Computed values

Formula; Symmetry; Case; Functional; Remark; Result; observed
ordered Zr0.5Ti0.5N; R3m; -; DFT-PBEsol; -; "ρab (phonon-limited, 300 K) 25.28 μΩ·cm; e-ph resistivity at 300 K (I ∥ c) 29.78 μΩ·cm; electron-phonon coupling parameter 0.488; electron mean free path at 300 K 5.279 nm"; -
θ-Al2Cu; I4/mcm; -; DFT-PBEsol; -; "density of states within about 0.4 eV of the Fermi energy 0.335 states/eV per atom; GH 43.43 GPa; E_VRH 115.0 GPa; C11 182.5 GPa; C12 77.27 GPa; C13 66.07 GPa"; shear modulus = 41.4 GPa (4.2 K, ultrasonic pulse-echo), Young's modulus = 110 GPa
D022 TiAl3; I4/mmm; -; DFT (r2SCAN); without LO-TO splitting; highest Γ-point phonon frequency 361 1/cm; -
GaBPSb; P3m1; ε_biax = +3% in the (0001) plane; DFT-PBEsol; -; compression modulus 72 GPa; -
B1 LiCl; -; -; DFT-PBE; without LO-TO splitting; highest Γ-point phonon frequency 171 1/cm; LiCl (Fm-3m): highest zone-centre phonon = 201 cm⁻¹ (film, far-infrared transmission)
TaTiAl6; Cmmm; -; DFT-PBEsol; -; average volume per atom 15.6 Å^3/atom; -
ordered Si0.75Ge0.25O2; Immm; -; rigid-ion Morse (force field); -; average volume per atom 8.6 Å^3/atom; -
CaC2-I; I4/mmm; -3% uniaxial strain along [110]; DFT (r2SCAN); -; "a 3.826 Å; unit-cell parameter c 6.419 Å; volumetric mass density 2.267 g/cm³; average nearest-neighbour interatomic distance 1.697 Å; shortest C–neighbor distance in the first coordination shell 1.254 Å; longest C bond length in the first coordination shell 1.254 Å"; "unstrained CaC2 (CaC2 I, tI6, I4/mmm): a = 3.88, c = 6.37 Å; unstrained CaC2 (I4/mmm): density = 2.2 g/cm³ (298 K)"
ordered ScZn0.5Cd0.5; Fm-3m; -; PET-OMAD-S (machine-learned potential); -; "polycrystalline transverse sound velocity 2.430 km/s; elastic Debye temperature θD 299.3 K"; -
PbNi3; Pm-3m; -; DFT-PBEsol; doubtful: the average over energy may be far from the value at the Fermi level itself, and can even change the other way; "density of states within about 0.2 eV of the Fermi energy 0.718 states/eV per atom; mean carrier speed at the Fermi energy 1.361 10⁵ m/s"; -
YNaSe2; R-3m; -; PET-OMAD-S (machine-learned potential); -; average volume per atom 25.0 Å^3/atom; -
AlGaScN3; I4mm; shear strain of +3% between the [110] and [001] directions; SCAN; doubtful; electron effective mass m* 0.31 mₑ; -
CaCP2; R-3m; -; DFT (r2SCAN); -; average volume per atom 27.0 Å^3/atom; -
InTe-II; -; ε_biax = -2% in the (111) plane; vdW-DF-C09; -; average volume per atom 29.5 Å^3/atom; unstrained InTe (Fm-3m): volume = 29.22 Å³/atom (diffraction)
NaCl-type SrS; -; +1.5% biaxial strain in (001), no Poisson relaxation; DFT-PBE; -; calculated bandgap 2.47 eV; unstrained SrS (Fm-3m): band gap = 4.1 eV
AlAs; -; -; DFT (LDA); -; electron effective mass m* 0.31 mₑ; electron mass = 0.71 m_e (density-of-states, X minimum)
Ru2TaTi; P4/mmm; -; DFT (r2SCAN); -; calculated bandgap 0.00 eV; -
GaB2N2P; I-4m2; +3.6% biaxial strain in the (001) plane; DFT-PBEsol; -; "hole effective mass mh* harmonically averaged over directions 0.357 mₑ; GH 136.7 GPa; E_VRH 326.2 GPa; C11 374.3 GPa; C12 25.38 GPa"; -
hexagonal ZnTe; P63mc; -; PET-OMat-S (machine-learned potential); -; ΔHf -0.47 eV per atom; ZnTe (F-43m): formation enthalpy = -28.1 kcal/mol, or -0.609 eV/atom (298 K)
Heusler ScPd2In; Fm-3m; -; DFT-PBEsol; -; "C44 69.51 GPa; VRH Poisson's ratio 0.360; polycrystalline P-wave velocity 4.612 km/s; polycrystalline transverse sound velocity 2.158 km/s; elastic Debye temperature θD 280.9 K"; -
chalcopyrite CdGeAs2; -; -; DFT-PBEsol; without LO-TO splitting; highest Γ-point phonon frequency 258 1/cm; highest zone-centre phonon = 273.7 cm⁻¹ (room-temperature micro-Raman)
TiMoN; I-4m2; -; PET-OMAD-S (machine-learned potential); without LO-TO splitting; highest Γ-point phonon frequency 660 1/cm; -
scheelite-type BaWO4; I41/a; -; DFT-PBEsol; -; "C33 83.08 GPa; C44 26.65 GPa; VRH Poisson's ratio 0.325; polycrystalline P-wave velocity 3.860 km/s; polycrystalline transverse sound velocity 1.968 km/s; elastic Debye temperature θD 258.1 K"; -
Ga2InP2As; P3m1; -; DFT-PBEsol; -; "a 4.001 Å; unit-cell parameter c 9.827 Å; volumetric mass density 4.768 g/cm³; average nearest-neighbour interatomic distance 2.413 Å"; -